{"compound": "Bi2SiWO8", "space_group": "Pm", "method": "DFT-LDA", "electron effective mass [m_e]": 1.11}
{"compound": "BC8 carbon", "system": "+2.4% (110) biaxial strain", "method": "r²SCAN", "electron effective mass [m_e]": 0.40, "lab value": "unstrained C (diamond, Fd-3m): electron mass 0.386 m_e (single crystal, conductivity, time-resolved cyclotron resonance)"}
{"compound": "SnSi4C5", "space_group": "I-4m2", "system": "-0.75% biaxial strain in the (100) plane", "method": "GGA-PBE", "remark": "doubtful", "electron effective mass [m_e]": 0.30}
{"compound": "4H-silicon carbide", "method": "PBE+D3", "electron effective mass [m_e]": 0.36, "lab value": "electron mass 0.36 m_e (4H, 300 K)"}
{"compound": "Pb2HfTiO6", "space_group": "Pmm2", "method": "r2SCAN+rVV10", "remark": "doubtful", "electron effective mass [m_e]": 1.16}
{"compound": "Cd₄Mg₃ZnTe₈", "space_group": "I4̄m2, No. 119", "system": "pressurized to 1.5 GPa", "method": "mBJ", "electron effective mass [m_e]": 0.19}
{"compound": "ZrSnO4", "space_group": "C2", "system": "+0.5% biaxial strain in the (001) plane", "method": "r²SCAN", "electron effective mass [m_e]": 0.74}
{"compound": "Ge3Si3N8", "space_group": "P3", "system": "+1% biaxial strain in the (11-20) plane", "method": "GGA-PBEsol", "electron effective mass [m_e]": 0.38}
{"compound": "tin monoxide (SnO)", "system": "nanosheet", "method": "GLLB-SC", "electron effective mass [m_e]": 0.52}
{"compound": "CdZn₃O₄", "space_group": "I4̄2m, No. 121", "method": "TPSS", "electron effective mass [m_e]": 0.07}
{"compound": "Na₂H₂OSe", "space_group": "Pm, No. 6", "system": "pressurized to 12 GPa", "method": "GGA-PBE", "remark": "doubtful", "electron effective mass [m_e]": 0.30}
{"compound": "Ge₃Hf₃N₈", "space_group": "P6̄, No. 174", "method": "DFT-LDA", "electron effective mass [m_e]": 0.33}
{"compound": "cubic perovskite LAO", "method": "r2SCAN+D3(BJ)", "electron effective mass [m_e]": 0.54}
{"compound": "HfZrSn₂O₈", "space_group": "C2/m, No. 12", "method": "GGA-PBE", "electron effective mass [m_e]": 0.34}
{"compound": "Ga₂InP₃", "space_group": "P3m1, No. 156", "system": "-1.5% (0001) biaxial strain", "method": "GLLB-SC", "electron effective mass [m_e]": 0.12}
{"compound": "SnSi₅", "space_group": "P2₁/m, No. 11", "system": "-1% (001) biaxial strain", "method": "r²SCAN", "remark": "doubtful: the gap is so narrow that the bands may be inverted", "electron effective mass [m_e]": 0.26}
{"compound": "BaSrPb₂O₆", "space_group": "Imm2, No. 44", "system": "shear strain of +3% between the [100] and [010] directions", "method": "WC", "electron effective mass [m_e]": 0.45}
{"compound": "RbLi2Sb", "space_group": "Fm-3m", "method": "PBE+D4", "electron effective mass [m_e]": 0.42}
{"compound": "In2GaAl2P5", "space_group": "Cm", "system": "+2.25% biaxial strain in the (100) plane", "method": "optB88-vdW", "remark": "doubtful", "electron effective mass [m_e]": 0.24}
{"compound": "wurtzite gallium phosphide", "method": "PBE+D3(BJ)", "electron effective mass [m_e]": 0.18, "lab value": "GaP (F-43m): electron mass 0.25 m_e (n-type, cyclotron mass, B along [100], pulsed-field cyclotron resonance)"}
{"compound": "CsAu₃PCl", "space_group": "P3m1, No. 156", "method": "GGA-PBEsol", "electron effective mass [m_e]": 0.16}
{"compound": "MgZnSe₂", "space_group": "P4̄m2, No. 115", "system": "+1% (100) biaxial strain", "method": "GGA-PBEsol", "electron effective mass [m_e]": 0.13}
{"compound": "In₃GaAl₄O₁₂", "space_group": "R3, No. 146", "method": "r²SCAN", "electron effective mass [m_e]": 0.32}
{"compound": "zinc blende copper(I) chloride", "method": "GFN1-xTB (tight binding)", "electron effective mass [m_e]": 0.41, "lab value": "electron mass 0.5 m_e (quoted handbook value)"}
{"compound": "LuBiAl2O6", "space_group": "Fm-3m", "method": "GGA-PBEsol", "electron effective mass [m_e]": 0.24}
{"compound": "Sr₂ZrTiO₆", "space_group": "Fm3̄m, No. 225", "method": "GGA-PBE", "electron effective mass [m_e]": 0.62}
{"compound": "Li₈SiGeO₈", "space_group": "Amm2, No. 38", "system": "uniaxial [010] strain of +1%, laterally clamped", "method": "GGA-PBE", "electron effective mass [m_e]": 0.65}
{"compound": "Zn2InAl3O8", "space_group": "Cm", "system": "+2% uniaxial strain along [100], other dimensions held", "method": "PBEsol+D3(BJ)", "electron effective mass [m_e]": 0.28}
{"compound": "Cd₂SSe", "space_group": "Cm, No. 8", "method": "GLLB-SC", "electron effective mass [m_e]": 0.13}
{"compound": "SnPbBr4", "space_group": "P2/m", "system": "+3.6% shear strain between [010] and [001]", "method": "rVV10", "electron effective mass [m_e]": 0.37}
{"compound": "gallium telluride (GaTe)", "system": "nanosheet, keeping the GaSe lattice", "method": "GGA-PBE", "electron effective mass [m_e]": 0.28}
{"compound": "Sn3GeSe8", "space_group": "P2/m", "method": "r2SCAN+rVV10", "remark": "doubtful", "electron effective mass [m_e]": 0.41}